DFT results

r²SCAN gives a (10-10) film of AuPd2InSn2 (about 12 Å thick (on the ordered crystal's own axes)) a computed band-gap energy of 0.00 eV.

r²SCAN predicts that silver antimony disulfide (100) in Pnma, #62 (t_film = 15.4 Å) has a computed band-gap energy of 1.11 eV. As measured, bulk AgSbS2 (miargyrite, monoclinic, Cc) has a band gap of 1.72 eV (powder, diffuse reflectance spectroscopy).

HSE06 gives Ag4Cd2Si2SeSTe6 in P1, #1 a computed band-gap energy of 1.02 eV.

GW (G0W0 from HSE06) gives NaCaInF6 in P3 a computed band-gap energy of 8.68 eV.